Computed values

Formula & Space group & System & Theory & Remark & Calculated band gap [eV] & measured \\
\hline
calcite-type CdCO₃ & - & - & HSE06@PBE & - & 4.67 & - \\
SiC₃ & P4̄m2 & - & PBE & - & 1.34 & - \\
BaSrTi₂O₆ & P4/mmm & 1/1 superlattice & PBEsol & - & 1.77 & BaSrTi2O6 (alloy, Pm-3m): band gap = 3.46 eV (film, optical absorption edge) \\
Hg₂TeSe & P3m1 & - & PBE0 & doubtful: the k-mesh, or the interpolation on it, may be too coarse & 0.49 & - \\
MgVAsP & P6̄m2 & 2/2 superlattice & revPBE & - & 0.00 & - \\
Ta2CuAgS4 & P3m1 & 1 + 1 superlattice & PBE & - & 0.00 & - \\
PdPtBiSn & P3m1 & 1/1 superlattice & PBE & - & 0.00 & - \\
PbI₂ & - & two-dimensional crystal, bilayer, 180° twist, I above subsurface I & HSEsol & - & 3.10 & - \\
Bi₂Te₃ & - & two-dimensional crystal, double layer, interlayer rotation 180°, Te–Te eclipsed across the interface & PBE+D3(BJ) & - & 0.79 & - \\
CoTe₂ & - & two-dimensional crystal, 2L, parallel, top-layer Te over bottom-layer Co & LDA & - & 0.00 & - \\
In₂AsSb & P4̄m2 & - & SCAN & - & 0.00 & InAs0.50Sb0.50 (alloy, zinc blende, F-43m): band gap = 0.11 eV (film, 5 K, magneto-infrared transmission) \\
Zn2SeS & P3m1 & 4 + 4 superlattice & HSE06@PBE & - & 2.48 & - \\
PtSe₂ & - & two-dimensional crystal, double layer, interlayer rotation 180°, Se–Se eclipsed across the interface & r2SCAN & - & 1.04 & - \\
WTe₂ & - & two-dimensional crystal, two monolayers stacked with a 180° twist, tellurium above tungsten & HSE06@PBE & - & 1.34 & - \\
HfTiCN & C2/m & 1 + 1 superlattice & r2SCAN+rVV10 & - & 0.00 & - \\
Nb2Re & Fmmm & - & LDA & - & 0.00 & - \\
InSbSe₂Te & - & two-dimensional crystal, bilayer, parallel stacking, Te above subsurface Se & r2SCAN & doubtful: the gap is so narrow that the bands may be crossed or inverted & 0.13 & - \\
GaTe & - & two-dimensional crystal & PBE0@PBE & - & 2.85 & - \\
NbWAl10 & P312 & 1 + 1 superlattice & LDA (VWN) & - & 0.00 & - \\
Mg2SSe & Pmc21 & - & HSE06@PBE & - & 3.83 & - \\
Pb₂BiTaO₆ & Amm2 & - & PBEsol & - & 1.46 & - \\
BiSbS₃ & - & two-dimensional crystal, double layer, interlayer rotation 180°, S–S eclipsed across the interface & PBE+D3(BJ) & - & 0.76 & - \\
A-type Y₂O₃ & P3̄m1 & - & GW (G0W0 from PBE) & - & 5.74 & Y2O3 (Ia-3): band gap = 5.6 eV (approximate value) \\
CdI₂ & - & two-dimensional crystal, two monolayers in the same orientation, iodine above iodine & LDA & - & 2.32 & - \\
Mo₂S₂TeSe & P3m1 & 2/2 superlattice & SCAN & - & 0.22 & - \\
In2PAs & P-4m2 & - & HSE06 & - & 0.65 & - \\
CoCl₂ & - & two-dimensional crystal & r2SCAN & - & 1.44 & - \\
Sc₂In₂AlGaN₆ & Pmm2 & 2/2 superlattice & PBE & - & 1.46 & - \\
BaCdAsF & P4/nmm & - & HSE06+D3(BJ)-ATM & - & 1.68 & - \\
2H-CuGaO2 & P63/mmc & - & LDA+U & - & 1.28 & CuGaO2 (delafossite): optical gap = 3.6 eV (direct absorption edge) \\
GaBP₂O₈ & P4̄ & 1/1 superlattice & GW (G0W0 from PBEsol) & - & 8.59 & - \\
MoWO6 & P21/m & 2 + 2 superlattice & LDA & - & 0.00 & - \\